Computed values

defect chalcopyrite HgGa2Se4 (I-4); rVV10; lattice parameter along the a axis 5.850 angstrom; unit cell dimension c 11.039 angstrom [experiment: a = 5.715, c = 10.78 Å (defect chalcopyrite, 298 K)]
gamma′-Ni3Al; revPBE+D3; lattice parameter along the a axis 3.506 angstrom [experiment: a = 3.57 Å (property table)]
tetragonal GdC2 (No. 139); r²SCANh; lattice parameter along the a axis 3.728 angstrom; unit cell dimension c 6.257 angstrom [experiment: a = 3.718, c = 6.275 Å (diffraction)]
zincblende CuCl (No. 216); r²SCAN-L; lattice parameter along the a axis 5.372 angstrom [experiment: a = 5.416 Å (nantokite)]
orthorhombic Sr(N3)2 (No. 70); HSE06+D3; lattice parameter along the a axis 6.093 angstrom; b-axis length 11.513 angstrom; unit cell dimension c 11.712 angstrom [experiment: a = 6.12, b = 11.546, c = 11.826 Å (single crystal, single-crystal X-ray diffraction, on the paper's own axes)]
rhombohedral TiF3; optB86b-vdW; lattice parameter along the a axis 5.437 angstrom; unit cell dimension c 13.620 angstrom [experiment: a = 5.434, c = 13.642 Å (diffraction)]
rock-salt EuSe (Fm-3m); PBEsol; lattice parameter along the a axis 5.974 angstrom [experiment: a = 6.191 Å]
delafossite CuGaO2; PBE+D3; lattice parameter along the a axis 2.986 angstrom; unit cell dimension c 17.256 angstrom [experiment: a = 2.977, c = 17.171 Å (delafossite)]
monoclinic Li2WO3(TeO3) (No. 14); BLYP; lattice parameter along the a axis 5.497 angstrom; b-axis length 13.625 angstrom; unit cell dimension c 8.675 angstrom; beta 124.66 deg
inverse Heusler Fe2CoGa; r²SCAN+D3; lattice parameter along the a axis 5.700 angstrom
tetragonal Nb5Ga3 (No. 140); MS2; lattice parameter along the a axis 10.272 angstrom; unit cell dimension c 5.033 angstrom [experiment: a = 10.301, c = 5.06 Å (diffraction)]
orthorhombic CrB; r2SCAN; lattice parameter along the a axis 2.907 angstrom; b-axis length 7.816 angstrom; unit cell dimension c 2.913 angstrom [experiment: a = 2.969, b = 7.858, c = 2.932 Å (diffraction, on the paper's own axes)]
α-CaSiN2; rev-vdW-DF2; lattice parameter along the a axis 5.117 angstrom; b-axis length 10.187 angstrom; unit cell dimension c 14.857 angstrom [experiment: a = 5.123, b = 10.207, c = 14.823 Å (150 K, diffraction, on the paper's own axes)]
antifluorite Rb2S (No. 225); HSE06; lattice parameter along the a axis 7.783 angstrom [experiment: a = 7.65 Å (antifluorite)]
antifluorite Li2S; LDA; lattice parameter along the a axis 5.568 angstrom [experiment: a = 5.71 Å (fluorite, X-ray diffraction)]
Cs2Cd3Te4 (Ibam); revPBE; lattice parameter along the a axis 7.047 angstrom; b-axis length 13.650 angstrom; unit cell dimension c 16.245 angstrom [experiment: a = 6.667, b = 13.01, c = 15.39 Å (diffraction, on the paper's own axes)]